At the optB88-vdW level, Fe₆PtNi in #123 shows a net magnetic moment of 2.10 μB/atom. According to BLYP, CsLaIrO₄ in #107 (lattice fixed to that of RbLaIrO₄) has a density of states within about 0.2 eV of the Fermi level of 0.597 states/eV per atom. At the HSE06@PBE level, rhombohedral KNbO₃ (uniaxial [0001] strain of +2%, laterally clamped) shows a calculated band gap of 4.42 eV. According to PET-MAD-S 1.6 (machine-learned potential), cubic LaTiO3 in Pm-3m (-2.4% biaxial strain in the (001) plane) has an energy relative to the unstrained cell of 17.27 meV/atom and a mean in-plane stress, positive in tension of -10.02 GPa. According to GGA-PBE, YSc₂Al₃N₆ in #12 has a mean electron effective mass of 0.25 m_e. According to r²SCAN, Cu₆SnGa in #25 (remark: doubtful: it includes the strain energy of another functional's geometry) has a formation energy of -0.03 eV/atom. At the GGA-PBEsol level, LaAlO₃ in #74 (under 4.5 GPa pressure) shows a longest distance from Al to its first shell of neighbours of 1.884 Å and a change in volume of -2.161 %. According to SevenNet-l3i5 (machine-learned potential), Sc3Tl in Pm-3m has a bulk modulus of 70 GPa. According to GFN1-xTB (tight binding), ordered Hf₀.₂₅Zr₀.₇₅Se₂ in #115 has a volume of 24.2 Å³/atom. According to GGA-PBE, LaAgZn in #187 (+1% [11-20] uniaxial strain) has a calculated band gap of 0.00 eV. According to rigid-ion Morse (force field), GeSi₂O₆ in #21 (+1.6% [100] uniaxial strain) has a volume of 15.0 Å³/atom. According to GGA-PBEsol, SrTiO₃ in #221 (lattice fixed to that of SrMnO₃) has a mean distance to the nearest neighbour of 2.052 Å and a mean distance from the Ti site to its 6 nearest neighbours of 1.895 Å. According to GGA-PBE, Cu₂MgSnS₄ in #82 has a calculated band gap of 0.25 eV. In the lab, Cu2MgSnS4 (I-4) shows a band gap of 1.55 eV (film, optical absorption). According to DFT-LDA, Pt₃Al₇ in #229 has a volume of 16.4 Å³/atom. According to MACE-MPA-0 (machine-learned potential), ZrNb₂MoN₄ in #8 has a formation energy of -0.91 eV/atom. According to LAK, SrTaSbO₆ in #216 (remark: doubtful) has a hole mass (harmonic mean over directions) of 1.443 m_e. According to GGA-PBEsol, HfVO4 in Pc (-1.5% biaxial strain in the (010) plane) has a net magnetic moment of 0.17 μB/atom. According to GGA-PBE, Co2ZrSi6 in I4/mmm (remark: without LO-TO splitting) has a highest zone-center phonon frequency of 398 cm-1. At the WC level, GeSi₂ in #156 shows a calculated smallest direct gap of 1.053 eV. At the GGA-PBEsol level, cubic perovskite PbZrO₃ shows a formation energy of -2.49 eV/atom. According to MACE-MPA-0 (machine-learned potential), RuOS in Cmmm (remark: doubtful: it relaxed to a cell whose proportions differ from the given one's by over 8%; without LO-TO splitting) has a highest zone-center phonon frequency of 494 cm-1. At the GGA-PBEsol level, La₆AlPb in #123 shows a lattice constant a of 4.933 Å, a lattice constant c of 9.871 Å, a density of 7.379 g/cm³ and a mean distance to the nearest neighbour of 3.455 Å. At the GGA-PBEsol level, TaNbSb2 in P1 (P1 order with 56% unlike pairs) shows an energy relative to the Imm2 order of 0.177 meV/atom. According to GGA-PBE, CuInGaO₄ in #74 has a formation energy of -1.26 eV/atom. According to optB88-vdW, HfZn in Pm-3m has a volume of 18.0 Å³/atom. According to GGA-PBEsol, GeSi2N4 in Pm (+2.25% shear strain between [001] and [010]) has a calculated smallest direct gap of 3.685 eV. At the r²SCAN level, Al₃NP₂ in #156 shows a volume of 16.8 Å³/atom. At the r²SCAN level, ZrNbGe4 in F222 shows a volume of 17.1 Å³/atom. According to r²SCAN, an atomically thin sheet of ordered Hf₀.₅Zr₀.₅S₂ (biaxial strain ε∥ = +6%) has an ionization energy of 6.92 eV. According to r²SCAN, AgPO3 in R-3c has a volume of 9.0 Å³/atom. Experimentally, AgPO3 (P21/c) has a volume of 13.24 Å³/atom (293 K, diffraction). At the GGA-PBEsol level, TiTaCu2 in Pmmm (remark: without LO-TO splitting) shows a highest zone-center phonon frequency of 270 cm-1. According to GGA-PBE, ordered Hf₀.₂₅Zr₀.₇₅O₂ in #115 has a mean electron effective mass of 0.90 m_e.